Computed values

As measured, CuSO4 (Pnma) has an ordered moment of 0.83 μB (for Cu, 4.2 K). DFT (LDA) gives chalcocyanite (CuSO4) a spin moment of Cu of 0.51 μB.
DFT (r2SCAN) gives monoclinic ZnB12O14(OH)10 (space group P2_1/c, No. 14) a formation energy of -2.06 eV per atom.
PBEsol with ACBN0's U's predicts that scheelite SrWO4 (structure from r2SCAN relaxation) has a calculated band gap of 5.61 eV.
Experimentally, KLuW2O8 (C2/c) has a Debye temperature of 303 K (calorimetric, T^3 term of the low-temperature heat capacity). BEEF-vdW predicts that KLuW2O8 (space group C2/c) has a longitudinal speed of sound of 3.87 km/s, a transverse speed of sound of 1.69 km/s and a Debye temperature of 215 K.
In experiments on LiCoO2 (R-3m), the formation enthalpy is -678.1 kJ/mol (powder, 298 K, high-temperature oxide melt drop solution calorimetry). vdW-DF-cx predicts that layered LiCoO2 has a formation energy of -1.60 eV per atom.
Experimentally, RuGa (Pm-3m) has a volume of 13.64 Å³/atom (diffraction). hybrid DFT (HSE06) predicts that B2 RuGa (space group Pm-3m) has a volume of 13.4 Å³ per atom.
When CuTe (Pmmn) is measured, the volume is 21.37 Å³/atom (diffraction). B3LYP gives orthorhombic CuTe (remark: it relaxed far from the starting structure) a volume of 37.0 Å³ per atom.
PBE+U predicts that distorted inverse spinel LiCuVO4 has an electronic permittivity of 6.53.
In experiments on SnCl2 (Pnma), the volume is 26.49 Å³/atom (diffraction). HSE06+D3 predicts that cotunnite-type SnCl2 has a volume of 25.7 Å³ per atom.
When NbNi3 (Pmmn) is measured, a = 4.26, b = 5.116, c = 4.565 Å (diffraction, on the paper's own axes). DFT (PBEsol) predicts that delta-NbNi3 has a lattice constant a of 4.195 Å, a lattice constant b of 5.048 Å and a lattice constant c of 4.496 Å.
Experiment gives Ba2SmInTe5 (Cmc21) a volume of 35.76 Å³/atom (153 K, diffraction). BEEF-vdW predicts that orthorhombic Ba2SmInTe5 (space group Cmc2_1, No. 36) has a volume of 38.6 Å³ per atom.
Experiment gives Ni (Fm-3m) a shear modulus of 76 GPa (electroformed), a Young's modulus of 205 GPa (bulk), a Poisson's ratio of 0.31 (fcc, 298 K), a C11 of 250.8 GPa (fcc, single crystal, 300 K, adiabatic) and a C12 of 147.3 GPa (single crystal, 293 K, adiabatic). vdW-DF2 gives gamma-Ni an isotropic shear modulus of 69.7 GPa, an isotropic Young's modulus of 182 GPa, an isotropic Poisson's ratio of 0.306, an elastic constant C11 of 218 GPa, an elastic constant C12 of 126 GPa and an elastic constant C13 of 126 GPa.
Experiment gives AgGaSe2 (I-42d) a band gap of 1.8 eV (chalcopyrite, 298 K). r2SCAN0 predicts that chalcopyrite AgGaSe2 (space group I-42d) (on the r2SCAN structure) has a calculated band gap of 2.31 eV.
Experiment gives GdPd (Cmcm) a formation enthalpy of -165 kJ/mol (by direct synthesis calorimetry). DFT (r2SCAN) predicts that orthorhombic GdPd (space group Cmcm, No. 63) has a formation energy of -0.84 eV per atom.
In the lab, UAl3 (Pm-3m) shows a volume of 19.23 Å³/atom (diffraction). PBE0 gives cubic UAl3 (space group Pm-3m, No. 221) a volume of 19.7 Å³ per atom.
Experiment gives EuIr2Si2 (I4/mmm) a = 4.084, c = 10.111 Å (300 K, synchrotron powder diffraction). LAK gives EuIr2Si2 (space group I4/mmm) a lattice constant a of 4.127 Å and a lattice constant c of 10.169 Å.
Experiment gives C (Fd-3m) a zone-centre LO phonon of 1332 cm⁻¹ (diamond). rVV10 gives C (space group Fd-3m) (remark: the same as without the splitting, since it has no polar mode) a highest phonon at Γ with LO-TO splitting of 1283 cm⁻¹.
Experimentally, Be3Al2Si6O18 (P6/mcc) has a volume of 11.63 Å³/atom (diffraction). revPBE gives beryl (Be3Al2Si6O18) a volume of 12.2 Å³ per atom.
Experimentally, ZrNiSn (F-43m) has a shear modulus of 85 GPa (half-Heusler, isotropic polycrystal, printed as c44, RUS), a Young's modulus of 241.1 GPa (half-Heusler, polycrystal, hot-pressed, nanoindentation) and a Poisson's ratio of 0.249 (half-Heusler, polycrystal, hot-pressed). optB88-vdW predicts that half-Heusler ZrNiSn (space group F-43m, No. 216) has an isotropic shear modulus of 71.9 GPa, an isotropic Young's modulus of 181 GPa, an isotropic Poisson's ratio of 0.256, an elastic constant C11 of 233 GPa, an elastic constant C12 of 68.8 GPa and an elastic constant C13 of 68.8 GPa.
SCAN gives tetragonal Cs2PdSe8 (space group I4_1/acd, No. 142) a lattice constant a of 15.136 Å and a lattice constant c of 13.077 Å.
DFT (PBEsol) gives monoclinic Zn2P2S6 (space group C2/m, No. 12) a formation energy of -0.44 eV per atom.
Measurements on Er2S3 (P21/m) find a band gap of 2.58 eV (monoclinic, single crystal). HSE06+D3 gives D-type Er2S3 (remark: 4f levels left out) a calculated band gap of 2.18 eV.
In experiments on LaSb (Fm-3m), the formation enthalpy is -261.1 kJ/mol (300 K, direct-reaction isoperibol calorimetry). r2SCAN0 predicts that rock-salt LaSb has a formation energy of -1.73 eV per atom.
BEEF-vdW gives tetragonal Na2ZnGe2Se6 (space group I4/mcm, No. 140) a formation energy of -0.63 eV per atom.
Measurements on CoP3 (Im-3) find a volume of 14.33 Å³/atom (diffraction). AM05 predicts that CoP3 skutterudite has a volume of 13.9 Å³ per atom.
In experiments on ZrO2 (P42/nmc), the volume is 11.16 Å³/atom (diffraction). r2SCAN0 gives ZrO2 (space group P42/nmc) a volume of 11.1 Å³ per atom.
When CaTaO2N (perovskite, Pnma) is measured, the band gap is 2.4 eV. r2SCAN with independent particles and HSE06's gap, where absorption reaches 1 per μm gives orthorhombic CaTaO2N (space group Pmc2_1, No. 26) (structure from r2SCAN relaxation) (remark: by direct transitions alone, 0.27 eV above the indirect gap) a calculated optical gap of 2.95 eV.
vdW-DF-cx predicts that wolframite InNbO4 has a formation energy of -2.35 eV per atom.
DFT (r2SCAN) predicts that orthorhombic CsCu2I3 (space group Cmcm, No. 63) has a cohesive energy of 2.78 eV per atom.
DFT (r2SCAN) gives 2H-SnS2 an isotropic shear modulus of 16.8 GPa, an isotropic Young's modulus of 41.2 GPa, an isotropic Poisson's ratio of 0.227, an elastic constant C12 of 31.9 GPa, an elastic constant C13 of 4.9 GPa and an elastic constant C44 of 4.2 GPa.
DFT (PBEsol) gives orthorhombic Al2W3O12 a formation energy of -2.44 eV per atom.
HSEsol predicts that Ca4GdO(BO3)3 (space group Cm) has an electronic permittivity of 2.95.